DFT results

HSE06 run on Ba2ZnF6 (P-3m1), -1.5% uniaxial strain along [0001] finished: calculated band gap E_g = 8.34 eV
vdW-DF-cx run on SnO (tin monoxide) (P2₁3, No. 198) finished: calculated band gap E_g = 1.76 eV; vs measured: SnO (P4/nmm): band gap = 0.7 eV
HSE06 run on Co-Fe-Ga compound Co₂FeGa (P4/mmm, No. 123) finished: calculated band gap E_g = 0.00 eV; vs measured: Co2FeGa (Fm-3m): band gap = 0 eV (metallic, no gap)
GFN1-xTB (tight binding) run on ordered Sn₀.₅Ge₂.₅C (R3m, No. 160), +1.5% biaxial strain in the (0001) plane, other dimensions held finished: calculated band gap E_g = 0.00 eV
HISS run on Zr3Te (Pm-3m) finished: calculated band gap E_g = 0.00 eV
WC run on antiperovskite Sc₃InN (Pm3̄m, No. 221), -1% uniaxial strain along [111] finished: calculated band gap E_g = 0.00 eV
HSE06 run on GaAlN2 (I-42d), +1.6% biaxial strain in the (100) plane finished: calculated band gap E_g = 4.06 eV
DD-RSH-CAM run on HgBe₅S₃Se₃ (P3m1, No. 156) finished: calculated band gap E_g = 2.77 eV
HISS run on InGa₂BP₄ (R3m, No. 160), -0.5% biaxial strain in the (0001) plane finished: calculated band gap E_g = 1.29 eV
GAM run on Cr₆S (chromium sulfide) (P3̄1m, No. 162) finished: calculated band gap E_g = 0.00 eV
LDA run on ZrCu2In (Fm-3m), at 8 GPa finished: calculated band gap E_g = 0.00 eV
MS2 run on Nb-Pd compound Nb₂Pd (I4/mcm, No. 140), -2.4% biaxial strain in the (001) plane, other dimensions held finished: calculated band gap E_g = 0.00 eV
rSCAN run on Cs₂P₂SO₅ (Imm2, No. 44), +2% biaxial strain in the (001) plane, other dimensions held finished: calculated band gap E_g = 4.69 eV
HSE06 run on Hf₂SiP₃ (P4̄m2, No. 115) finished: calculated band gap E_g = 0.00 eV
DD-RSH-CAM run on ZnO (zinc oxide) (P3m1, No. 156), +2.4% biaxial strain in the (0001) plane, other dimensions held finished: calculated band gap E_g = 3.61 eV; vs measured: unstrained ZnO (phase not stated): band gap = 3.37 eV (direct, bulk, approximate)
evGW@r2SCAN run on HfPtS₂Se₂ (C2/m, No. 12) finished: calculated band gap E_g = 1.34 eV
v2-sregTM run on Pt-Cd compound PtCd₅ (P6̄2m, No. 189), on the lattice of PtAg5 finished: calculated band gap E_g = 0.00 eV
HSE06 run on MgSe (Cmc21) finished: calculated band gap E_g = 3.66 eV; vs measured: MgSe (zinc blende, F-43m): band gap = 4.05 eV (300 K)
HSE06 run on SrIr₂As₂ (strontium iridium arsenide) (I4/mmm, No. 139), on the lattice of SrNi2As2 (remark: doubtful: it relaxed to a cell whose proportions differ from the given one's by over 8%) finished: calculated band gap E_g = 0.00 eV
HSE06+D3(BJ) run on ZrSn2S2Se4 (P3m1) finished: calculated band gap E_g = 1.13 eV
HSE06 run on LiPd2Sn (Fm-3m), on the lattice of ZrPd2Sn finished: calculated band gap E_g = 0.00 eV
r²SCAN run on MgHgZnSe₃ (magnesium mercury zinc selenide) (Pmm2, No. 25) finished: calculated band gap E_g = 0.98 eV
r²SCAN run on Ta₂VN₃ (tantalum vanadium nitride) (P6₃/mmc, No. 194) finished: calculated band gap E_g = 0.00 eV
GW (G0W0@HSE06) run on LaBiAl2O6 (I4mm) finished: calculated band gap E_g = 4.62 eV